Compound	Space group	Case	experiment	Method	Remark	Result
La2Au3AlSn4	P-4m2	-	-	HSE06 hybrid DFT	-	DOS within ~0.2 eV of EF 0.205 states/eV per atom
Nb4ReMo	Cmmm	-	-	GGA-PBEsol	-	formation enthalpy -0.2 eV per atom
Ba3CoC4	C2/m	-	-	r2SCAN meta-GGA	-	ρ 5.154 g/cm^3; mean nearest-neighbor separation 1.968 angstrom; a-axis length 17.05 angstrom; b-axis lattice constant 4.088 angstrom; cell angle beta (conventional cell) 99.11 °; d_avg (Ba site to first-shell neighbours) 3.164 angstrom
CdMg3O4	Pmm2	-	-	GGA-PBEsol	-	lowest zone-center optical phonon frequency (negative if imaginary) 86.81 cm-1; average ε∞ 3.674; onset energy of strong light absorption (abs. coeff. 10/μm) 2.997 eV; optical reflectivity at a wavelength of 589 nm 13.19 %; refractive index at 589 nm 2.130; imaginary part of the refractive index at 589 nm 0.135
Nb6Mo5Al	Immm	-	-	r2SCAN meta-GGA	-	formation enthalpy -0.2 eV per atom
CsRbMg2SbP	P-3m1	-	-	PET-OMat-S (machine-learned potential)	-	formation enthalpy -0.4 eV per atom
Al6C3N2	R-3m	+1% uniaxial strain parallel to [1-100]	-	HSE06 hybrid DFT	-	calculated band-gap energy 0.3 eV
EuPdRuGe2	I-4m2	-	-	GGA-PBEsol	-	volume 18 Å3/atom
Au2In2S3Te	C2	-	-	DFT-LDA	doubtful	harmonic mean of the directional hole effective masses 0.886 mₑ
Ag2HgGeSe4	Pmn21	+2% biaxial strain in the (001) plane, other dimensions held	-	HSE06 hybrid DFT	-	calculated band-gap energy 0.5 eV
Ga4NP2As	P3m1	-	-	mBEEF	-	DOS within ~0.2 eV of EF 0.046 states/eV per atom
Fe9Co2Pd	P4/mmm	-	-	HSEsol	-	calculated band-gap energy 0.0 eV
MnB	Cmcm	+2% biaxial strain in the (001) plane	unstrained MnB (Cmcm): saturation moment per atom 0.77 μB (10 K, vibrating-sample magnetometry)	DFT-LDA	-	total magnetic moment per atom 0.8 μ_B/atom
C11b U2Mo	-	-	-	optPBE-vdW	-	DOS within ~0.2 eV of EF 2.476 states/eV per atom; mean Fermi velocity ⟨vF⟩ 1.994 10⁵ m/s
CdPd5Zn2	P42/mmc	-	-	GGA-PBEsol	-	calculated band-gap energy 0.0 eV
TaNbSe	P4mm	P4mm ordering, 27% unlike pairs	-	HSE03	doubtful: it includes the strain energy of another functional's geometry	E − E(P4mm order, 54% unlike pairs) 3.189 meV per atom
Rb2ReCl6	Fm-3m	same cell size and shape as K2ReCl6	-	GGA-PBEsol	-	total magnetic moment per atom 0.3 μ_B/atom
MgLa3O	Pm-3m	-	-	OFR2	-	calculated band-gap energy 0.0 eV
ZrCu2Pb	P63/mmc	-	-	LAK	-	formation enthalpy 0.0 eV per atom
Fe2Ni7	P-62m	(10-10) in-plane biaxial strain of +2.4%	-	GGA-PBEsol	-	total magnetic moment per atom 1.1 μ_B/atom
In4Ga2AlP7	R3m	+0.5% uniaxial strain along [1-100]	-	PET-MAD-S 1.6 (machine-learned potential)	-	volume 23 Å3/atom
CoPt3Ni2Si3	Imm2	+1.5% uniaxial strain parallel to [001]	-	HSE06 hybrid DFT	-	calculated band-gap energy 0.0 eV
ZnAuSb	P63mc	(0001) in-plane biaxial strain of +1.5%	-	rMS-RPBEl	-	calculated band-gap energy 0.0 eV
Ni2Mn	P-3m1	-	-	HSE06 hybrid DFT	not the ground state; doubtful: it includes the strain energy of another functional's geometry	formation enthalpy 0.0 eV per atom